DFT results

Crystal  Space group  Case  Method  Remark  Result  experimental value
HfTaNbC3  Imm2  neutral C vacancy (site 2 of 3), 30-atom cell  DFT-PBEsol  -  mean outward shift of the defect site's first shell of neighbours 0.086 Å; largest shift of a host atom 0.117 Å  -
Zn$_{3}$SSe$_{2}$ (100)  Cmc2$_{1}$  slab thickness = 11.7 Å  DFT (LDA)  -  ionization energy 6.08 eV  -
HgMgSeTe (11-20)  R3m  slab thickness = 11.2 Å  PBE+D3(BJ)  -  calculated smallest direct gap 1.348 eV  -
RhCo  P-6m2  -  PET-OMat-S (machine-learned potential)  -  bulk modulus 141 GPa  -
TlI  -  (110) surface slab, thickness ~15 Å, In replacing the outermost Tl atoms  DFT-PBEsol  -  mean distance to the nearest neighbour 3.474 Å; height between the outermost atoms 11.61 Å; distance from a replaced site to the nearest atom of the rest of the film 3.407 Å  -
PbSnSTe (11-20)  R3m  slab thickness = 8.6 Å  r²SCAN+rVV10  -  electron affinity 3.63 eV  -
rock-salt ZrN  Fm-3m  (110) surface, 19.3 Å film  DFT-PBEsol  -  surface energy 2.89 J/m2  -
SiO$_{2}$  P6$_{2}$22  -  DFT-PBEsol  -  volume 13.8 Å³/atom  volume = 13.23 Å³/atom (diffraction)
Nb$_{2}$InC MAX phase  -  B replacing C, substituted fraction x = 1/8  LAK  -  density of states within about 0.4 eV of the Fermi level 0.411 states/eV per atom  -
Hf$_{2}$ZrPtS$_{8}$  -  2D form  DFT-PBEsol  -  highest zone-centre vibration of the computed cell 330.9 cm⁻¹  -
K2MnV2O7  P-421m  Ti substituting for V, 1 in 4  DFT (LDA)  doubtful: it includes the strain energy of another functional's geometry  substitution energy -0.89 eV  -
ordered MoSe$_{0.5}$Te$_{1.5}$  P2$_{1}$/m  As replacing Te (site 1 of 3), x_As = 8.33%  rev-vdW-DF2  -  lattice constant a 6.013 Å; lattice constant b 3.471 Å; lattice constant c 13.60 Å; mean distance from the doped site to its 3 nearest neighbours 2.546 Å; change in volume per atom -2.442 %  -
LiAgPdH$_{2}$  Cmcm  -  DFT-PBEsol  -  density of states within about 0.4 eV of the Fermi level 0.127 states/eV per atom  -
Al4PSbAs2  I-4  -  MACE-MPA-0 (machine-learned potential)  -  bulk modulus 77 GPa  -
Pb$_{4}$S$_{2}$SeTe  C2/m  -  DFT-PBEsol  -  shear modulus (Hill average) 29.65 GPa; Young's modulus (Hill average) 75.13 GPa; Poisson's ratio (Hill average) 0.267; longitudinal speed of sound in a polycrystal 3.392 km/s; transverse speed of sound in a polycrystal 1.913 km/s  -
ordered LiCl$_{0.75}$Br$_{0.25}$ (010)  C2/m  slab thickness = 9.1 Å  DFT-PBEsol  -  electron affinity 1.66 eV  -
rutile (TiO$_{2}$)  -  Ta replacing Ti, 25% Ta doping, -1% biaxial strain in the (001) plane  LAK  -  net spin moment of the cell 1 μB; largest spin moment on one atom 0.363 μB  -
HfSSe  Cm  2D form, 2L  DFT (LDA)  -  calculated band gap 0.47 eV  -
Si$_{2}$N$_{2}$O  Cmc2$_{1}$  neutral Cu at an interstitial site, 30-atom supercell  WC  -  net spin moment of the cell 0.954 μB; largest spin moment on one atom 0.364 μB  -
PtPd$_{2}$NiSi$_{4}$  Pm  -  DFT-PBEsol  -  density 8.604 g/cm³; mean distance to the nearest neighbour 2.372 Å; lattice constant a 5.453 Å; lattice constant b 3.471 Å; lattice constant c 5.903 Å; β of the conventional cell 90.26 °  -
ordered Ga$_{0.25}$Al$_{0.75}$N  P-43m  S replacing N, substituted fraction x = 1/16  DFT-PBE  -  calculated widest gap near the Fermi level 2.609 eV; calculated gap between filled and empty levels 0.000 eV  Ga0.25Al0.75N (alloy, wurtzite, P63mc): band gap = 5.25 eV (film, 300 K, deep-UV photoluminescence)
MgSiO$_{3}$  C2/m  -  SevenNet-0 (machine-learned potential)  -  shear modulus (Hill average) 73.15 GPa; Young's modulus (Hill average) 178.6 GPa; Poisson's ratio (Hill average) 0.221; longitudinal speed of sound in a polycrystal 7.970 km/s; transverse speed of sound in a polycrystal 4.770 km/s; elastic Debye temperature 720.6 K  MgSiO3 (enstatite, Pbca): Debye temperature = 719 K; MgSiO3 (orthorhombic): Poisson's ratio = 0.216 (single crystal, 298 K, Hill average from single-crystal elastic constants, Brillouin scattering), longitudinal speed of sound = 8.078 km/s (single crystal, 298 K, Hill average from single-crystal elastic constants, Brillouin scattering); MgSiO3 (perovskite (GdFeO3 type), Pnma): shear modulus = 184.2 GPa (Hill average); MgSiO3 (perovskite, Pnma): transverse speed of sound = 6.57 km/s (298 K, Brillouin scattering); MgSiO3 (phase not stated): Young's modulus = 90 GPa (ceramic)
La$_{2}$HfTiO$_{7}$  Imma  -  DFT-r2SCAN  -  energy of mixing from La2Ti2O7 and La2Hf2O7 in the Fd-3m structure 2.933 meV/atom  -
ordered NiGe$_{0.5}$Si$_{0.5}$  P2$_{1}$  -  r²SCAN+rVV10  -  calculated band gap 0.00 eV  -